First-principles data

1. SnTlAgF₆ (P312), neutral Ar interstitial defect, 27-atom cell: SCAN calculated maximum gap around the Fermi energy 3.023 eV, calculated ε(lowest unoccupied) − ε(highest occupied) 3.023 eV
2. ScSrAs (P4/nmm), (100)-oriented surface, 19.1 Å film: MS-B86bl vacuum work function 3.06 eV
3. Ba₂Se₃ (P1̄): HSE calculated minimum vertical band gap 2.237 eV
4. 3R-CuYO₂, Mn incorporated on the Cu sublattice, 1 in 7: HSE substitutional energy -0.33 eV
5. AlCoRuHf (F4̄3m), (110)-oriented surface, 8.6 Å film: HSE calculated E_gap 0.00 eV
6. Ti2CrIr (Fm-3m), V substituting for Cr, 12.5% V: r2SCAN+rVV10 DOS within ~0.4 eV of EF 0.617 states/eV per atom, electron spin polarization in an energy window around EF -72.67 %, net μ_spin per cell 7.684 Bohr magnetons, largest atomic spin magnetic moment 2.152 Bohr magnetons
7. GaIr₂Ca₂Si (P4mm), neutral H interstitial defect, 24-atom cell: r²SCAN DOS within ~0.4 eV of EF 0.326 states/eV per atom
8. WSi2C3 (P3m1), Sn substituting for C (next to 1 Si and 3 W), 8.33% Sn: r²SCAN (remark: doubtful: the cells may differ in a second way, such as a distortion that only some of them made, so their differences needn't come from the stated change) DOS within ~0.4 eV of EF 0.206 states/eV per atom
9. CuMgCa (Pbcm), In incorporated on the Mg sublattice, 1 in 8: GGA-PBEsol DOS within ~0.4 eV of EF 0.516 states/eV per atom
10. AuAg14Bi (Amm2), neutral Ag vacancy (site 1 of 7), 32-atom cell, from the pure elements: r²SCAN formation enthalpy 0.88 eV
11. Cu₂GeS₃ (Fdd2), (010)-oriented surface, 11.2 Å film: r²SCAN mean nearest-neighbour (NN) spacing 2.229 Å, film thickness measured between the outermost atomic centers 9.820 Å, minimum distance between any two atoms 2.174 Å
12. Au₂Sr₂Sb (P4/mbm): r²SCAN mass density 8.281 g/cm3, mean nearest-neighbour (NN) spacing 2.967 Å, a-axis length 7.867 Å, c-axis length 4.477 Å, average distance from Sb to its 4 nearest neighbors 3.121 Å
13. Sc₄NS (C2/m), (010)-oriented surface, 8.4 Å film: PET-OMat-S (machine-learned potential) surface energy σ 1.19 J/m^2
14. ordered Ga₀.₅Al₀.₅As₀.₅Sb₀.₅ (Pmc2₁): PET-OMat-S (machine-learned potential) mean atomic volume 26.8 Å3/atom
15. Al₄GaAu₃La₂ (P4̄m2), neutral La vacancy, 30-atom cell, from the pure elements: r²SCAN formation enthalpy 4.36 eV
16. CaPd6Bi (P4/mmm), Zr substituting for Ca, 1 in 4: GGA-PBEsol substitutional energy -1.71 eV
17. scheelite-type VHoO₄: HSE largest atomic spin magnetic moment 3.959 Bohr magnetons
18. ordered Hf₀.₅Ti₀.₅S₂ (P2₁), (100)-oriented surface, 11.6 Å film: HSE12 electron affinity 5.22 eV
19. MoTi (Pmmn), neutral antisite Ti on the Mo sublattice (8-fold site), 32-atom cell, Ti-rich: GGA-PBEsol formation enthalpy 0.27 eV
20. A15 AlNb₃ (Pm3̄n): r²SCAN a-axis length 5.179 Å, mass density 7.309 g/cm3, mean nearest-neighbour (NN) spacing 2.666 Å, average distance from Al to its 12 nearest neighbors 2.895 Å [expt.: a = 5.19 Å (powder), density = 7.2 g/cm³]
21. Cu₃Pt₃Ti₂ (R32), (101̄0)-oriented surface, 8.1 Å film: GGA-PBEsol DOS within ~0.2 eV of EF 0.636 states/eV per atom
22. AgAsO₃ (C2/m), (110)-oriented surface, 8.2 Å film: r²SCAN electron affinity 4.33 eV
23. Ga₂Pd₃Hf (P3̄m1), Cu incorporated on the Pd sublattice (next to 7 Ga, 1 Hf and 6 Pd), 1 in 18: HSE substitutional energy 1.39 eV
24. VS (P-6m2), In substituting for V, 1 in 18: HSE (remark: doubtful: the cell isn't fully relaxed) DOS within ~0.4 eV of EF 0.497 states/eV per atom